Calculated properties

With DFT (r2SCAN), we obtain for SiO₂ (Cmc2₁, no. 36) a calculated energy gap of 6.55 eV. When SiO2 (α-quartz, P3121) is measured, the band gap is 8.9 eV.

With hybrid DFT (HSE06), we obtain for senarmontite (Sb₂O₃) a calculated energy gap of 4.20 eV. Experimentally, it has a band gap of 4.2 eV (senarmontite).

Calculations on Li₄TiS₄ (I4̄2m, no. 121) with hybrid DFT (HSE06) yield a calculated energy gap of 3.45 eV.

With PBE0, we obtain for alpha-NaMnO2 (C2/m) a calculated energy gap of 4.58 eV.

With DFT-PBEsol, we obtain for LaAgAu (Pnma, no. 62) a calculated energy gap of 0.00 eV.

Calculations on KIF₄ (I4/mcm, no. 140) with PBE0 yield a calculated energy gap of 5.35 eV.

With DFT (r2SCAN), we obtain for ZrTaIr₆B₂ (Fm3̄m, no. 225) a calculated energy gap of 0.00 eV.

With DFT (r2SCAN), we obtain for K2Ag2F5 (Pmn21) a calculated energy gap of 0.00 eV.

Calculations on monoclinic double perovskite Sr₂LuTaO₆ with DD-r2SCANH with spin-orbit coupling yield a calculated energy gap of 6.40 eV.

Calculations on RhGe₃BAs₄ (P1, no. 1) with hybrid DFT (HSE06) yield a calculated energy gap of 1.23 eV.

With HSEsol, we obtain for ZnAl₂Se₄ (I4̄, no. 82) a calculated energy gap of 3.28 eV. Experimentally, it has a band gap of 3.52 eV (13 K, optical energy gap).

With hybrid DFT (HSE06), we obtain for TlBiCdTe₃ (Cmcm, no. 63) a calculated energy gap of 1.22 eV.

With hybrid DFT (HSE06), we obtain for GeIrSe₃ (R3̄, no. 148) a calculated energy gap of 1.24 eV.

With hybrid DFT (HSE06), we obtain for Co3CrO4(OH)4 (P212121) a calculated energy gap of 3.19 eV.

Calculations on Sm₂ZrS₅ (Pnma, no. 62) with GW (G0W0@r2SCAN) (remark: 4f levels left out) yield a calculated energy gap of 2.22 eV.

Calculations on Ra2LaTaO6 (C2/m) with r2SCANh yield a calculated energy gap of 4.86 eV.

Calculations on Li₂AgLuCl₆ (P3̄1c, no. 163) with DFT (r2SCAN) yield a calculated energy gap of 4.46 eV.

Calculations on Tl2TiOBr4 (P4mm) with hybrid DFT (HSE06) yield a calculated energy gap of 2.67 eV.

Calculations on K₂Sr₂W₃O₁₂ (C222, no. 21) with DFT (r2SCAN) yield a calculated energy gap of 4.96 eV.

With r2SCAN+U, we obtain for LiMn₂FeO₄ (Pmn2₁, no. 31) a calculated energy gap of 1.65 eV.

Calculations on RbSrLaI6 (P312) with r2SCAN+rVV10 yield a calculated energy gap of 3.63 eV.

Calculations on RbAgCu₂F₆ (P4/nbm, no. 125) with DFT (r2SCAN) yield a calculated energy gap of 1.27 eV.

With hybrid DFT (HSE06), we obtain for RbBr₃ (I4/mcm, no. 140) a calculated energy gap of 2.98 eV.

With hybrid DFT (HSE06), we obtain for Pd3S4Cl2 (C2/m) a calculated energy gap of 1.22 eV.

Calculations on Na2Ca3V2F12 (Cm) with r2SCAN+U yield a calculated energy gap of 2.78 eV.

Calculations on Y₄Pd₃Sb₄ (P4̄3m, no. 215) with DFT-PBE yield a calculated energy gap of 0.00 eV.

Calculations on LaPd₃B₂ (P6/mmm, no. 191) with DFT (r2SCAN) yield a calculated energy gap of 0.00 eV.

With DFT (r2SCAN), we obtain for Mg5Cu3Al (C222) a calculated energy gap of 0.00 eV.

Calculations on CaAgBr₃ (R3̄m, no. 166) with hybrid DFT (HSE06) yield a calculated energy gap of 3.10 eV.

Calculations on CaPoO₃ (P6₃, no. 173) with hybrid DFT (HSE06) yield a calculated energy gap of 5.44 eV.

With r2SCAN+rVV10, we obtain for NaMo₂O₄ (P2₁/m, no. 11) a calculated energy gap of 0.32 eV.

Calculations on AgAsSe₂ (P2₁/c, no. 14) with DFT (r2SCAN) yield a calculated energy gap of 0.05 eV. In the lab, AgAsSe2 (rocksalt (B1), Fm-3m) shows a band gap of 0.9 eV.